{"formula": "MoWAl", "sg": "Imm2, no. 44", "case": "under 8 GPa", "xc": "PBE", "volume [Å³/atom]": 15}
{"formula": "Nb2Ta2AsP3", "sg": "C2, no. 5", "xc": "PBEsol", "d_min(P–first shell) [Å]": 2.506, "longest center-to-vertex distance in the P coordination polyhedron [Å]": 2.552}
{"formula": "NiCoB", "sg": "Fmmm, no. 69", "xc": "MACE-MPA-0 (machine-learned potential)", "volume [Å³/atom]": 9}
{"formula": "FeVBr6", "case": "atomically thin sheet, ε_biax = -1.6% in plane", "xc": "PBEsol", "remark": "not the ground state", "calculated energy band gap [eV]": 0.0}
{"formula": "corundum-type chromia", "case": "under biaxial strain of +1% in the (11-20) plane", "xc": "PBEsol", "remark": "doubtful: the result may have an error that comes from the set-up or the analysis", "CBM effective mass [m₀]": 1.94}
{"formula": "Ti3TaSi4", "sg": "Pmmm, no. 47", "xc": "PET-MAD-S 1.6 (machine-learned potential)", "lowest zone-center optical phonon frequency (negative if imaginary) [1/cm]": 45.49}
{"formula": "NiCoMn2", "sg": "Pmmm, no. 47", "xc": "r2SCAN", "net spin moment [μB/atom]": 0.3}
{"formula": "strontium hafnate", "sg": "P4/mbm, no. 127", "xc": "PBEsol", "volume [Å³/atom]": 13}
{"formula": "Sn3P4", "sg": "P63/m, no. 176", "xc": "PBE", "density [g cm⁻³]": 3.771, "avg. NN distance r_NN [Å]": 2.544, "cell parameter a [Å]": 10.88, "unit cell dimension c [Å]": 4.128, "mean bond length between the P site and its 3 nearest neighbours [Å]": 2.560}
{"formula": "Zn2CdMgO4", "sg": "Pmm2, no. 25", "xc": "LDA", "CBM effective mass [m₀]": 0.17}
{"formula": "BiSn", "sg": "I-4m2, no. 119", "case": "under biaxial strain of +2.4% in the (100) plane", "xc": "PBEsol", "lowest zone-center optical phonon frequency (negative if imaginary) [1/cm]": 35.53}
{"formula": "WMoNbO9", "sg": "P4mm", "xc": "r²SCAN+rVV10", "average DOS within approximately ±0.4 eV of the Fermi level [states/eV per atom]": 0.321}
{"formula": "PbSiGe2", "sg": "P-4m2, no. 115", "case": "under biaxial strain of +0.5% in the (001) plane", "xc": "r2SCAN", "cell parameter a [Å]": 4.175, "unit cell dimension c [Å]": 5.993, "density [g cm⁻³]": 6.049, "avg. NN distance r_NN [Å]": 2.519, "d_min(Ge–first shell) [Å]": 2.463, "longest center-to-vertex distance in the Ge coordination polyhedron [Å]": 2.686}
{"formula": "SnPBr", "sg": "P3m1, no. 156", "xc": "TPSS", "remark": "doubtful: it includes the strain energy of another functional's geometry", "heat of formation [eV/atom]": -0.2}
{"formula": "Zr3VC4", "sg": "Pm-3m", "case": "-1% biaxial strain in the (110) plane", "xc": "PET-OMat-S (machine-learned potential)", "volume [Å³/atom]": 12}
{"formula": "SnCdO2", "sg": "Cm", "case": "on the lattice of SnZnO2", "xc": "PBE+D3(BJ)", "CBM effective mass [m₀]": 0.22}
{"formula": "In6Se5S", "case": "atomically thin sheet, ε_biax = -2.4% in plane", "xc": "LDA", "calculated energy band gap [eV]": 2.1}
{"formula": "BST50", "sg": "Fm-3m, no. 225", "xc": "WC", "heat of formation [eV/atom]": -3.2}
{"formula": "NiFeV2S2", "sg": "Pm, no. 6", "xc": "PET-OMat-S (machine-learned potential)", "volume [Å³/atom]": 13}
{"formula": "NiAs-type scandium monotelluride", "xc": "AM05", "volume [Å³/atom]": 25}
{"formula": "Ta2CrN3", "sg": "P-6", "xc": "PBEsol", "density [g cm⁻³]": 12.08, "avg. NN distance r_NN [Å]": 2.042, "cell parameter a [Å]": 5.056, "unit cell dimension c [Å]": 2.832, "mean bond length between the Cr site and its 6 nearest neighbours [Å]": 2.068}
{"formula": "barium aluminum tantalate", "sg": "P4/mmm, no. 123", "xc": "PBEsol", "remark": "doubtful", "hole conductivity effective mass (directional harmonic mean) [m₀]": 1.396}
{"formula": "AlLaPbO4", "sg": "I4mm, no. 107", "xc": "GW (G₀W₀@PBE)", "calculated energy band gap [eV]": 4.2}
{"formula": "MgNi2O4", "sg": "Fd-3m", "xc": "MACE-MPA-0 (machine-learned potential)", "elastic stiffness constant C11 [GPa]": 151.0, "elastic stiffness constant C12 [GPa]": 162.8, "elastic stiffness constant C44 [GPa]": 89.18}
{"formula": "SnPbSr2O6", "sg": "P4/mmm, no. 123", "xc": "SevenNet-0 (machine-learned potential)", "lowest zone-center optical phonon frequency (negative if imaginary) [1/cm]": -85.39}
{"formula": "CsY2CAs", "sg": "P4mm", "case": "+1% biaxial strain in the (001) plane, other dimensions held", "xc": "revTPSS", "calculated minimum vertical band gap [eV]": 0.511}
{"formula": "Sn4SiGe5", "sg": "Imm2", "xc": "r2SCAN", "average DOS within approximately ±0.2 eV of the Fermi level [states/eV per atom]": 0.051}
{"formula": "cobalt orthosilicate", "sg": "Fd-3m, no. 227", "experiment": "Co2SiO4 (olivine, Pnma): ordered moment = 3.86 μB (single crystal, for Co, 2.5 K, Co1 site (0,0,0), total moment, single-crystal neutron diffraction)", "xc": "PBEsol", "average DOS within approximately ±0.4 eV of the Fermi level [states/eV per atom]": 0.569, "spin polarization near E_F [%]": -97.00, "largest local magnetic moment (spin contribution) [μB]": 2.576}
{"formula": "K3NaCr2O8", "sg": "P-3m1", "case": "+2% uniaxial strain along [0001]", "xc": "PBEsol", "remark": "doubtful", "CBM effective mass [m₀]": 4.87}
{"formula": "VLi2Se2", "sg": "P-4m2, no. 115", "case": "+2.25% shear deformation between [001] and [100]", "xc": "PBEsol", "average DOS within approximately ±0.2 eV of the Fermi level [states/eV per atom]": 0.456, "spin polarization near E_F [%]": 94.48, "largest local magnetic moment (spin contribution) [μB]": 2.482, "strain-induced change in total energy [meV per atom]": 0.214, "shear stress σ_s [GPa]": 0.145}
{"formula": "ferroelectric LiTaO3", "sg": "R3c", "case": "started as Cc", "experiment": "volume = 10.56 Å³/atom (diffraction)", "xc": "revPBE", "volume [Å³/atom]": 11}
{"formula": "1T-HfS2", "sg": "P-3m1", "case": "-1% uniaxial strain along [1-100]", "experiment": "unstrained HfS2 (1T octahedral layered, P-3m1): band gap = 1.96 eV", "xc": "HSE06@PBE", "calculated energy band gap [eV]": 1.7}